Calculated properties

Crystal & Space group & Functional & Debye temperature ΘD from the average sound velocity [K] & measured \\
\hline
Au2In & I4/mmm & AM05 & 142.2 & - \\
TaAsS & P21/c & PBEsol & 248.0 & - \\
ordered In0.4Sc0.6N & C2/m & PBEsol & 651.1 & - \\
ordered MgS0.25Te0.75 & Pmn2_1 & PBEsol & 201.9 & - \\
SrCu2GeS3Se & P1 & PET-OMat-S+D3(BJ) (machine-learned potential) & 248.9 & - \\
TaTiC2 & Pmmn & r2SCAN & 704.1 & - \\
MgSc2N & R-3m & HSE06 & 553.4 & - \\
TaCuZn2 & P4/mmm & PBEsol & 343.4 & - \\
wurtzite magnesium telluride & P6_3mc & PET-OMAD-S (machine-learned potential) & 181.0 & - \\
Fe2RuCo3Ga6 & C2/m & SevenNet-l3i5 (machine-learned potential) & 331.4 & - \\
CsVCl6 & R-3 & LDA & 190.1 & - \\
GaAl2As3 & C222_1 & PET-OMAD-S (machine-learned potential) & 344.2 & - \\
W2CSi & Pmn2_1 & PBEsol & 421.4 & - \\
KNaZn2Sb2 & P-3m1 & SOGGA & 234.7 & - \\
Zn3Se2Te & Imm2 & B3LYP & 257.2 & - \\
LiRuCl6 & P-1 & r2SCAN & 232.1 & - \\
MgAg2SnS4 & P-42m & PBEsol & 222.7 & - \\
Sr2MgAg & R3m & PBEsol & 149.4 & - \\
Ti2RuZn & P4/mmm & PBEsol & 447.9 & - \\
ZrAg2Au & I4/mmm & r2SCAN & 232.8 & - \\
V2Rh3 & Immm & PBEsol & 441.6 & - \\
KZrSbO5 & C2/c & PBEsol & 350.9 & - \\
ordered Sc0.5In0.5N & Cm & PBEsol & 381.5 & - \\
GaAl5N5Sb & R3 & r2SCAN & 613.1 & - \\
RuAl2 & Fddd & PBEsol & 578.3 & Debye temperature 520 K (orthorhombic TiSi2 type, ceramic, from elastic constants, ultrasonic pulse echo) \\
WMo3C4 & Pmm2 & PBEsol & 765.7 & - \\
NaGeP & P3m1 & LDA & 347.3 & - \\
Sr2ZrTiO6 & C2/m & PBEsol & 498.4 & - \\
Ga2AlP2As & Imm2 & GFN1-xTB (tight binding) & 360.7 & - \\
BaMgAg2 & R-3m & HSE03 & 182.0 & - \\
Nb2W2C3 & Imm2 & PBEsol & 576.6 & - \\
WRu3C4 & R3m & PBEsol & 323.5 & - \\